{"compound": "rhombohedral GeBi2Se2Te2", "space_group": "R3m", "method": "rev-vdW-DF2", "atomic volume [Å3/atom]": 29.7}
{"compound": "aluminium antimonide (AlSb)", "method": "DFT-PBEsol", "atomic volume [Å3/atom]": 29.3, "observed": "volume 28.86 Å³/atom (diffraction)"}
{"compound": "alpha-aluminium oxide", "space_group": "R-3c", "method": "DFT-PBE", "atomic volume [Å3/atom]": 8.7, "observed": "volume 8.50 Å³/atom (diffraction)"}
{"compound": "SnGe3", "space_group": "I-42d", "method": "GFN1-xTB (tight binding)", "atomic volume [Å3/atom]": 19.3}
{"compound": "cubic CoRu3Si8", "space_group": "Pm-3m", "method": "MACE-MPA-0 (machine-learned potential)", "atomic volume [Å3/atom]": 14.6}
{"compound": "tetragonal WAlBi", "space_group": "I4mm", "method": "DFT-PBE", "atomic volume [Å3/atom]": 18.9}
{"compound": "FeB-type hafnium monosilicide", "method": "DFT-PBEsol", "atomic volume [Å3/atom]": 16.7, "observed": "volume 16.97 Å³/atom (diffraction)"}
{"compound": "rutile titania", "method": "MACE-MPA-0 (machine-learned potential)", "atomic volume [Å3/atom]": 10.7, "observed": "volume 10.40 Å³/atom (diffraction)"}
{"compound": "orthorhombic Al3Sb2P", "space_group": "Cmc21", "method": "DFT-PBEsol", "atomic volume [Å3/atom]": 25.8}
{"compound": "rhombohedral ScGaO3", "space_group": "R32", "method": "SevenNet-l3i5 (machine-learned potential)", "atomic volume [Å3/atom]": 11.0}
{"compound": "cubic Ag4SO", "space_group": "P-43m", "method": "SevenNet-l3i5+D3(BJ) (machine-learned potential)", "atomic volume [Å3/atom]": 21.7}
{"compound": "orthorhombic AuInSb", "space_group": "Amm2", "method": "MACE-MPA-0 (machine-learned potential)", "remark": "doubtful: it relaxed to a cell whose proportions differ from the given one's by over 8%", "atomic volume [Å3/atom]": 26.0}